Calculated properties

## PtTa2O7 in C2/c
DFT (r2SCAN) results
G-modulus: 87 GPa
tensile modulus: 221 GPa

## NaZr2N3 in Immm
DFT (PBEsol) results
G-modulus: 125 GPa
tensile modulus: 306 GPa

## CaNi4B in P6/mmm
DFT (PBEsol) results
G-modulus: 69 GPa
tensile modulus: 180 GPa

## chromium diboride (CrB2) in Pmmn
DFT (r2SCAN) results
G-modulus: 220 GPa
tensile modulus: 497 GPa
observed: CrB2 (P6/mmm): shear modulus = 175 GPa (single crystal, 300 K, rectangular parallelepiped resonance), Young's modulus = 540 GPa

## Cs2NdTbTe4 in P2/c
DFT (r2SCAN) results
G-modulus: 17 GPa
tensile modulus: 42 GPa

## MnHf2N4 in Fd-3m
DFT (r2SCAN) results
G-modulus: 82 GPa
tensile modulus: 214 GPa

## NaCl-type thorium monosulfide
r2SCAN+rVV10 results
G-modulus: 42 GPa
tensile modulus: 113 GPa

## Ca3LaH9 in P-3m1
DFT (r2SCAN) results
G-modulus: 35 GPa
tensile modulus: 85 GPa

## Cs2MgCl4 in I4/mmm
r2SCAN+rVV10 results
G-modulus: 9 GPa
tensile modulus: 23 GPa

## La3BN3 in P4/mmm
DFT (PBEsol) results
G-modulus: 62 GPa
tensile modulus: 160 GPa

## CaLa2Al2TiO9 in P3c1
DFT (r2SCAN) results
G-modulus: 107 GPa
tensile modulus: 272 GPa

## rhombohedral Ca3SiO5 in R3m
DFT (r2SCAN) results
G-modulus: 54 GPa
tensile modulus: 139 GPa
observed: Ca3SiO5 (phase not stated): Young's modulus = 135 GPa